{"formula": "NaNbO3", "sg": "Pm-3m", "case": "at 8 GPa", "xc": "SCAN0", "calculated smallest direct gap [eV]": 5.053, "experiment": "NaNbO3 (Pbcm) at ambient pressure: smallest direct gap = 4.45 eV (295 K, spectroscopic ellipsometry)"}